Calculations on Co₃NiAl₄ (Im-3m, #229) with DFT (LDA) yield an average DOS within approximately ±0.4 eV of the Fermi level of 0.562 states/eV per atom and a maximum site-projected spin moment of 0.000 Bohr magnetons.
Calculations on Co₂HfSi₂ (I4/mmm, #139) with DFT (LDA) yield an average DOS within approximately ±0.4 eV of the Fermi level of 0.528 states/eV per atom.
With DFT-PBE, we obtain for rock-salt LaS (Fm-3m) an average DOS within approximately ±0.4 eV of the Fermi level of 0.550 states/eV per atom.
Calculations on Ga₄Sb₃P (P-43m, #215) with DFT-PBE yield an average DOS within approximately ±0.4 eV of the Fermi level of 0.041 states/eV per atom and a formation energy referenced to the F-43m phases of GaSb and GaP of 45.56 meV per atom.
With DFT-r2SCAN, we obtain for rock-salt TaC (Fm-3m) an average DOS within approximately ±0.4 eV of the Fermi level of 0.300 states/eV per atom, a direction-averaged Drude plasma frequency of 8.435 eV and a bulk resistivity × MFP, directional mean of 7.006 10⁻¹⁶ Ω m². In the lab, it shows a plasma energy of 7.9 eV (fit to optical phase data).
Calculations on AlB2-type VB2 (P6/mmm) with WC yield an average DOS within approximately ±0.4 eV of the Fermi level of 0.377 states/eV per atom.
With LAK, we obtain for YMg (R-3m, #166) an average DOS within approximately ±0.4 eV of the Fermi level of 0.902 states/eV per atom.
Calculations on TaMo₃ (Fm-3m, #225) with DFT-PBE yield an average DOS within approximately ±0.4 eV of the Fermi level of 0.514 states/eV per atom and an enthalpy of mixing ΔH_mix with respect to pure Im-3m molybdenum and Im-3m tantalum of -113.1 meV per atom.
With DFT-PBEsol, we obtain for YOs₂ (P6₃/mmc, #194) (on the lattice of ZrOs2) an average DOS within approximately ±0.4 eV of the Fermi level of 0.890 states/eV per atom.
Calculations on TaNbN2 (P-6m2) (2 + 2 superlattice) with rSCAN yield an average DOS within approximately ±0.4 eV of the Fermi level of 0.075 states/eV per atom.
With DFT-PBE, we obtain for HfTaC₂ (P4/mmm, #123) (1 + 1 superlattice) an average DOS within approximately ±0.4 eV of the Fermi level of 0.264 states/eV per atom, a direction-averaged Drude plasma frequency of 6.509 eV, a bare in-plane plasma frequency ω_p,ab of 6.351 eV, an ω_p ∥ c of 6.814 eV, a bulk resistivity × MFP, directional mean of 9.849 10⁻¹⁶ Ω m² and an in-plane ρλ product of 10.31 10⁻¹⁶ Ω m².
With DFT-PBEsol, we obtain for ScAlIn₂ (P4/mmm, #123) an average DOS within approximately ±0.4 eV of the Fermi level of 0.416 states/eV per atom, a Voigt–Reuss–Hill shear modulus of 39.03 GPa, an E_VRH of 99.35 GPa, an ω_max(Γ) of the simulation cell of 244.9 cm⁻¹, a formation energy referenced to the Pm-3m phases of ScAl₃ and ScIn₃ of 47.41 meV per atom and a Poisson's ratio (Hill) of 0.273.
Calculations on CoRuAl₂ (P4/mmm, #123) (1 + 1 superlattice) with DFT (LDA) yield an average DOS within approximately ±0.4 eV of the Fermi level of 0.563 states/eV per atom, a direction-averaged Drude plasma frequency of 5.225 eV, a bare in-plane plasma frequency ω_p,ab of 5.415 eV, an ω_p ∥ c of 4.822 eV, a bulk resistivity × MFP, directional mean of 9.710 10⁻¹⁶ Ω m² and an in-plane ρλ product of 9.448 10⁻¹⁶ Ω m².
With DFT-PBEsol, we obtain for NaCl-type lanthanum phosphide an average DOS within approximately ±0.4 eV of the Fermi level of 0.212 states/eV per atom, a Voigt–Reuss–Hill shear modulus of 46.27 GPa, an E_VRH of 115.9 GPa, an elastic constant C11 of 181.1 GPa, an elastic constant C12 of 26.71 GPa and an elastic constant C44 of 32.41 GPa.
With SCAN, we obtain for Sn₄SbAs₃ (Pm-3m, #221) (remark: doubtful) an average DOS within approximately ±0.4 eV of the Fermi level of 0.359 states/eV per atom.
Calculations on CoRh₂Al₃ (P-3m1, #164) with DFT-PBEsol (remark: doubtful) yield an average DOS within approximately ±0.4 eV of the Fermi level of 0.340 states/eV per atom.